Simulation summary

crystal & system & theory & cell parameter a [Å] & c-axis length [Å] & ρ [g cm⁻³] & mean nearest-neighbor separation [Å] & smallest first-neighbour distance of tin [Å] & longest Sn–X distance (X = first-shell neighbor) [Å] & experimental value \\
\hline
tetragonal potassium chlorostannate & +3.6% biaxial strain in the (001) plane & DFT-PBE & 7.461 & 10.21 & 2.393 & 2.660 & 2.463 & 2.485 & unstrained K2SnCl6 (Fm-3m): density 2.7 g/cm³ (specific gravity); unstrained K2SnCl6 (P4/mnc): a = 7.058, c = 9.978 Å (diffraction) \\